Substitutional S on the N site (S_N) (next to 2 Sc and 4 Y) in Y₃Sc₂InN₆ (P2/m) (1 in 12) was studied in DFT-PBEsol, where its calculated maximum gap around the Fermi energy equals 0.225 eV and its calculated HOMO-LUMO energy gap ΔEHL equals 0.000 eV.
Within HISS, Ag₂CuAsSe₄ (I4̄) is found to have a calculated maximum gap around the Fermi energy of 1.174 eV and a calculated HOMO-LUMO energy gap ΔEHL of 1.174 eV.
Within RS-DDH, the neutral O vacancy (V_O) in KAs₄O₆Br (P6/mmm) (36-atom cell) is found to have a calculated maximum gap around the Fermi energy of 3.943 eV and a calculated HOMO-LUMO energy gap ΔEHL of 3.943 eV.
Substitutional Pd on the Mo site (Pd_Mo) in zirconium molybdate (P3̄m1) (25% Pd) was studied in HSE06+D3, where its calculated maximum gap around the Fermi energy equals 2.122 eV and its calculated HOMO-LUMO energy gap ΔEHL equals 2.122 eV.
Within hybrid DFT (HSE06), Sr3V2O8 (R-3m) is found to have a calculated maximum gap around the Fermi energy of 5.287 eV and a calculated HOMO-LUMO energy gap ΔEHL of 5.287 eV. When it is measured, the optical gap is 3.85 eV (rhombohedral, fundamental absorption boundary, optical absorption).
Zr2Sn2PtS10 (P-3m1) was studied in DFT (LDA), where its calculated maximum gap around the Fermi energy equals 0.561 eV and its calculated HOMO-LUMO energy gap ΔEHL equals 0.561 eV.
Within hybrid DFT (HSE06), Ga2S2Te (I41md) is found to have a calculated maximum gap around the Fermi energy of 3.064 eV and a calculated HOMO-LUMO energy gap ΔEHL of 3.064 eV.
Neutral Cd on the Mg site (Cd_Mg) in ordered Mg₀.₅Cd₀.₅O (Pmmn) (32-atom cell) was studied in r2SCANh, where its calculated maximum gap around the Fermi energy equals 1.847 eV and its calculated HOMO-LUMO energy gap ΔEHL equals 1.847 eV.
Within DFT (LDA), I substituting for Te (next to 3 Be and 1 Zn) in BeZnTe2 (Pmn21) (1 in 16) is found to have a calculated maximum gap around the Fermi energy of 1.898 eV and a calculated HOMO-LUMO energy gap ΔEHL of 0.000 eV.
Within DFT-PBEsol, the neutral O vacancy (V_O) (site 2 of 3) in strontium monofluorophosphate (P2₁/c) (24-atom cell) is found to have a calculated maximum gap around the Fermi energy of 4.607 eV and a calculated HOMO-LUMO energy gap ΔEHL of 4.607 eV.
Within DD-RSH-CAM, delafossite CuGaO2 (R-3m) is found to have a calculated maximum gap around the Fermi energy of 3.075 eV and a calculated HOMO-LUMO energy gap ΔEHL of 3.075 eV. As measured, CuGaO2 (R-3m) has a band gap of 2.55 eV (powder, optical absorption).
Substitutional Na on the Rb site (Na_Rb) in ordered Rb₀.₅K₀.₅Cl (Fm3̄m) (1 in 8) was studied in PBE0, where its calculated maximum gap around the Fermi energy equals 6.871 eV and its calculated HOMO-LUMO energy gap ΔEHL equals 6.871 eV.
Within DFT-PBEsol, BaInSnH (P3m1) is found to have a calculated maximum gap around the Fermi energy of 0.398 eV and a calculated HOMO-LUMO energy gap ΔEHL of 0.398 eV.
2H-barium nickelate (P6₃/mmc) was studied in GW (G0W0 from r2SCAN), where its calculated maximum gap around the Fermi energy equals 3.215 eV and its calculated HOMO-LUMO energy gap ΔEHL equals 3.215 eV.
Substitutional Cd on the Ga site (Cd_Ga) (site 2 of 2) in GaSH (P1) (1 in 8) was studied in r2SCAN+rVV10 (remark: doubtful: the cell isn't fully relaxed), where its calculated maximum gap around the Fermi energy equals 1.583 eV and its calculated HOMO-LUMO energy gap ΔEHL equals 0.171 eV.
Within OFR2, the neutral Mg vacancy (V_Mg) (site 2 of 5) in ordered Mg₀.₆₂₅Zn₀.₃₇₅O (P3m1) (48-atom cell) is found to have a calculated maximum gap around the Fermi energy of 1.565 eV and a calculated HOMO-LUMO energy gap ΔEHL of 0.000 eV.
Substitutional Sb on the Se site (Sb_Se) (site 2 of 5) in ordered Ga₀.₅Al₀.₅Te₀.₃₇₅Se₀.₆₂₅ (P3m1) (1 in 20) was studied in HSE06+D3(BJ), where its calculated maximum gap around the Fermi energy equals 1.000 eV, its calculated HOMO-LUMO energy gap ΔEHL equals 0.198 eV, its net magnetic moment of the simulation cell (spin only) equals 1 μ_B and its maximum spin magnetic moment on a single atom equals 0.312 μ_B.
Within hybrid DFT (HSE06), B substituting for P (site 2 of 2) in CdP2 (Pna21) (1 in 16) is found to have a calculated maximum gap around the Fermi energy of 1.029 eV and a calculated HOMO-LUMO energy gap ΔEHL of 1.029 eV. When undoped CdP2 (phase not stated) is measured, the band gap is 2.02 eV.
Within DFT (r2SCAN), the neutral Ru vacancy (V_Ru) (site 2 of 2) in Y₃RuO₆ (R3̄) (40-atom cell) is found to have a calculated maximum gap around the Fermi energy of 1.958 eV and a calculated HOMO-LUMO energy gap ΔEHL of 0.000 eV.
HgRhF₆ (R3̄) was studied in hybrid DFT (HSE06) (remark: doubtful), where its calculated maximum gap around the Fermi energy equals 2.050 eV.
CaWO4 (I41/a) was studied in HISS, where its calculated maximum gap around the Fermi energy equals 6.708 eV and its calculated HOMO-LUMO energy gap ΔEHL equals 6.708 eV.
Within hybrid DFT (HSE06), N substituting for O (5-fold site) in SrTiO3 (Imma) (16.7% N) (remark: doubtful) is found to have a calculated maximum gap around the Fermi energy of 0.320 eV. In the lab, undoped SrTiO3 (Pm-3m) shows a band gap of 3.2 eV (bulk).
Within HSE06+D3(BJ), the neutral Cu interstitial (Cuᵢ) in Bi₃SbSTe₅ (Cm) (30-atom cell) is found to have a calculated maximum gap around the Fermi energy of 0.590 eV and a calculated HOMO-LUMO energy gap ΔEHL of 0.000 eV.
Within DFT (LDA), NaBi₂TaO₆ (R3) is found to have a calculated maximum gap around the Fermi energy of 3.121 eV and a calculated HOMO-LUMO energy gap ΔEHL of 3.121 eV.
Within GW (G0W0 from r2SCAN), a neutral Sb vacancy in Mg2ScSbO6 (R3) (40-atom cell) is found to have a calculated maximum gap around the Fermi energy of 2.968 eV and a calculated HOMO-LUMO energy gap ΔEHL of 1.167 eV.
Within hybrid DFT (HSE06), substitutional Hg on the Zn site (Hg_Zn) in wurtzite zinc telluride (P6₃mc) (1 in 18) is found to have a calculated maximum gap around the Fermi energy of 2.062 eV and a calculated HOMO-LUMO energy gap ΔEHL of 2.062 eV. Experiment gives ZnTe (P63mc) a band gap of 2.3 eV (nanostructure, micro-photoluminescence of single nanowires at room temperature).
Cu substituting for Ca (site 2 of 2) in two-layer pseudowollastonite (CaSiO3) (C2/c) (1 in 6) was studied in HSE06+SOC (remark: doubtful), where its calculated maximum gap around the Fermi energy equals 3.836 eV.
Within HSEsol, Zn substituting for B (4-fold site) in α-KB3H8 (8.33% Zn) is found to have a calculated maximum gap around the Fermi energy of 4.166 eV, a calculated HOMO-LUMO energy gap ΔEHL of 2.212 eV, a net magnetic moment of the simulation cell (spin only) of 1 μ_B and a maximum spin magnetic moment on a single atom of 0.183 μ_B.
Within HSE06+SOC, Fe substituting for Si in Cu2SiS3 (Cmc21) (1 in 6) is found to have a calculated maximum gap around the Fermi energy of 1.085 eV, a net magnetic moment of the simulation cell (spin only) of 3.999 μ_B, a maximum spin magnetic moment on a single atom of 3.657 μ_B and a highest atom-resolved orbital moment mL in absolute value of 0.057 μ_B. In experiments on undoped Cu2SiS3 (Cc), the band gap is 2.56 eV (powder).
Substitutional As on the O site (As_O) (4-fold site) in A-type yttrium oxide (11.1% As) was studied in DFT-PBEsol, where its calculated maximum gap around the Fermi energy equals 2.247 eV and its calculated HOMO-LUMO energy gap ΔEHL equals 0.000 eV. Experiment gives undoped Y2O3 (Ia-3) a band gap of 5.6 eV (approximate value).
gold(III) phosphate (C2/c) was studied in AK13, where its calculated maximum gap around the Fermi energy equals 2.205 eV and its calculated HOMO-LUMO energy gap ΔEHL equals 2.205 eV.
Within GAM, substitutional Bi on the Sb site (Bi_Sb) in CdAlSbSe (R3m) (1 in 16) is found to have a calculated maximum gap around the Fermi energy of 0.571 eV and a calculated HOMO-LUMO energy gap ΔEHL of 0.571 eV.